CaMgS2 (R-3m, rhombohedral)
functional: r2SCAN+rVV10
mass density: 2.66 g/cm^3
energy above the lowest-energy combination of other phases: 27 meV atom⁻¹
cohesive energy E_c: 4.61 eV atom⁻¹

CuSiAsS(010) slab (Pmn2_1, orthorhombic)
functional: DFT (r2SCAN)
surface energy σ: 0.39 J/m2

Mg4PI5 (P2_1/m, monoclinic)
functional: DFT (r2SCAN)
mass density: 3.97 g/cm^3
energy above the lowest-energy combination of other phases: 44 meV atom⁻¹
cohesive energy E_c: 2.73 eV atom⁻¹

YNb3O6 (P-1, triclinic)
functional: DFT (r2SCAN)
atomic volume: 12.9 A^3/atom

Pd3Ag (P6_3/mmc, hexagonal)
functional: DFT (r2SCAN)
mass density: 11.47 g/cm^3
cohesive energy E_c: 3.81 eV atom⁻¹
DOS(E_F): 0.99 per eV per atom

AcTh2NbO8(110) slab (I-42m, tetragonal)
functional: DFT (r2SCAN)
surface energy σ: 1.14 J/m2

tellurium(IV) oxide (TeO2) (P4_12_12, tetragonal)
functional: r2SCAN+rVV10
mass density: 4.75 g/cm^3
energy above the lowest-energy combination of other phases: 168 meV atom⁻¹
cohesive energy E_c: 3.69 eV atom⁻¹
observed: TeO2 (paratellurite, P41212): density 5.9 g/cm³ (single crystal, 293 K)

NaBiHf2O6(01-12) slab (R3, rhombohedral)
functional: DFT (r2SCAN)
remark: may be polar
surface energy σ: 1.23 J/m2

As2S9 (R32, rhombohedral)
functional: DFT (r2SCAN)
high-frequency dielectric constant ε_∞ (r2SCAN): 3.24

trinickel boride (Ni3B) (Pnma, orthorhombic), (031) surface, no spin
functional: DFT (r2SCAN)
electron work function: 5.12 eV

Ca2Co3O8 (P2/c, monoclinic)
functional: r2SCAN+U
formation energy: -1.70 eV atom⁻¹

germanium (Ge) (P4_32_12, tetragonal)
functional: derived from HSE06, and from the study of doping limits (r2SCAN, against HSE06's band edges)
energy difference between the n-type and p-type doping limits: 1.79 eV

Fe8SiO3(PO4)(P2O7)3 (P1)
functional: r2SCAN+U
maximum on-site magnetic moment: 4.02 μ_B
net magnetization: 0.00 T
E(lowest non-FM order) − E(FM): -4 meV per magnetic atom

CuI (Pnma), interstitial H
functional: the study of a defect in HSE06 (with r2SCAN's lattice and size correction)
depth of the defect donor level from the conduction band edge (HSE06 hybrid functional): 2.43 eV
HSE06 defect acceptor level above the VBM: 1.01 eV
deepest defect transition level measured from the nearer of the VBM and CBM (HSE06): 1.01 eV
H⁺ interstitial formation energy at the valence band edge with respect to gas-phase H2 (HSE06 hybrid functional): 1.94 eV

CsCuHfSe2S (Cmcm, orthorhombic)
functional: hybrid DFT (HSE06)
calculated smallest direct gap: 1.38 eV
calculated E_g^SOC: 1.36 eV

NaLi15O8 (F-43m, cubic)
functional: DFT (r2SCAN)
shear modulus G: 60 GPa
E: 145 GPa

La2GaIrO6 (P21/c)
functional: DFT (r2SCAN)
net magnetic moment μ: 0.00 μB/atom

Cu2Ge2Te3 (R-3m, rhombohedral)
functional: DFT (r2SCAN)
mass density: 6.65 g/cm^3
energy above the lowest-energy combination of other phases: 138 meV atom⁻¹
cohesive energy E_c: 3.17 eV atom⁻¹

Th4Co2Si5 (Cmmm)
functional: DFT (r2SCAN)
formation energy: -0.70 eV atom⁻¹

Na4Mn11O24 (C2/m, monoclinic)
functional: r2SCAN+U
shear modulus G: 35 GPa
E: 89 GPa

Nb3SiSe6 (Pnma, orthorhombic)
functional: r2SCAN+rVV10
net magnetic moment μ: 0.00 μB/atom

BiAl5Si2Te4 (C2/m, monoclinic)
functional: a fit to the RPA's screening (on r2SCAN's bands)
inverse range of the dielectric screening: 1.13 Å⁻¹

CuSn2Sb3 (Cc, monoclinic)
functional: r2SCAN+rVV10
E_form of the lowest-energy stoichiometric antisite pair: 0.51 eV

Bi2MgO4 (R-3m, rhombohedral)
functional: G₀W₀@r2SCAN
bandgap calculated with G0W0: 2.34 eV

Co3CuGa4 (P4/mmm, tetragonal)
functional: r2SCAN+rVV10
atomic volume: 11.9 A^3/atom

Cs3K(TeO3)2 (P321, trigonal)
functional: hybrid DFT (HSE06)
calculated smallest direct gap: 4.86 eV

Sc5Ge2S3(110) slab (I4/mmm, tetragonal)
functional: RPBE
remark: on (110), next to Ge and Sc
DFT-RPBE H2 dissociation barrier starting from the gas-phase molecule: 0.73 eV
dissociation barrier of adsorbed H2 (RPBE): 0.80 eV
E_TS for H2 dissociation in RPBE: 0.73 eV
RPBE dissociative adsorption energy of H2 (adjacent fragments): 0.68 eV

ZnAl2SnP4 (I-42m, tetragonal)
functional: derived from HSE06, and from the study of doping limits (r2SCAN, against HSE06's band edges)
energy difference between the n-type and p-type doping limits: 0.99 eV

Cs2Ba2Zn3P4 (P-3m1)
functional: hybrid DFT (HSE06)
calculated band gap: 0.50 eV

trimolybdenum phosphide (Mo3P) (I-42m, tetragonal)
functional: r2SCAN+rVV10
atomic volume: 14.4 A^3/atom
observed: volume 14.46 Å³/atom (173 K, diffraction)

Co2TiSi (Fm-3m)
functional: DFT (r2SCAN)
mass density: 6.91 g/cm^3
energy above the lowest-energy combination of other phases: -99 meV atom⁻¹
cohesive energy E_c: 5.37 eV atom⁻¹
DOS(E_F): 0.20 per eV per atom

copper(II) metavanadate (CuV2O6) (P-1, triclinic), (010) surface
functional: DFT (r2SCAN)
ionization potential (IP): 8.20 eV